GaLi<sub>4</sub>Mn<sub>3</sub>O<sub>8</sub> (C2, No. 5)
functional: PBE+U
V/N: 9.5 Å³/atom

B2 ScPt (Pm-3m)
functional: DFT (PBE)
V/N: 18.0 Å³/atom
experiment: volume = 17.45 Å³/atom (diffraction)

BiO<sub>6</sub>Pb<sub>2</sub>Ta (R-3, No. 148), +1% uniaxial strain along [11-20]
functional: MACE-MPA-0 (machine-learned potential)
V/N: 15.7 Å³/atom

GeHg2SnO5 (P3m1), at 3 GPa
functional: PBE+D3(BJ)
V/N: 13.9 Å³/atom

C<sub>2</sub>TiV (R-3m, No. 166), -1% biaxial strain in the (11-20) plane
functional: GFN1-xTB (tight binding)
V/N: 9.0 Å³/atom

dhcp Mg
functional: CHGNet 0.3.0 (machine-learned potential)
V/N: 22.9 Å³/atom

CF<sub>5</sub>Y<sub>3</sub> (P-62m, No. 189)
functional: r2SCAN meta-GGA
V/N: 14.4 Å³/atom

GaN<sub>2</sub>Sc (P3m1, No. 156)
functional: SevenNet-0 (machine-learned potential)
V/N: 13.3 Å³/atom

AlIn<sub>3</sub>N<sub>2</sub>P<sub>2</sub> (Cm, No. 8)
functional: DFT (PBE)
V/N: 19.5 Å³/atom

BiGa2N3 (P3m1)
functional: DFT (PBE)
V/N: 14.4 Å³/atom

BiGeSbSe<sub>4</sub> (I-4m2, No. 119)
functional: DFT (PBEsol)
V/N: 26.3 Å³/atom

GaIn<sub>5</sub>N<sub>6</sub> (Cm, No. 8)
functional: DFT (PBE)
V/N: 15.3 Å³/atom

HfO<sub>4</sub>Zr (Pc, No. 7), +1.5% biaxial strain in the (010) plane
functional: MACE-MPA-0 (machine-learned potential)
V/N: 11.8 Å³/atom

YRh3C (Pm-3m)
functional: DFT (PBEsol)
V/N: 14.0 Å³/atom

Ruddlesden-Popper Sr2SnO4 (I4/mmm)
functional: DFT (PBEsol)
V/N: 14.8 Å³/atom

MgO<sub>6</sub>Si<sub>2</sub>Zn (R3, No. 146), -2.4% uniaxial strain along [11-20]
functional: PET-OMAD-S (machine-learned potential)
V/N: 8.8 Å³/atom